Calculated properties

compound; space group; case; method; calculated band gap [eV]; measured
Sc3BiS2Se2Te2; -; sheet; DFT-HSE06; 1.3; -
MnFePtNi(110) surface; P4mm, #99; t_film = 5.7 Å; DFT-r2SCAN; 0.0; -
Cu2GaAlO4; P-3m1; (10-10) surface, 12.6 Å film; HSE03; 2.1; bulk CuAl0.5Ga0.5O2 (alloy, R-3m): band gap = 2.84 eV (optical absorption)
moganite (SiO2); -; (001) facet, t_film = 13.7 Å; HSE06@PBE; 4.0; bulk SiO2 (quartz, P3121): band gap = 9.0 eV (approximate)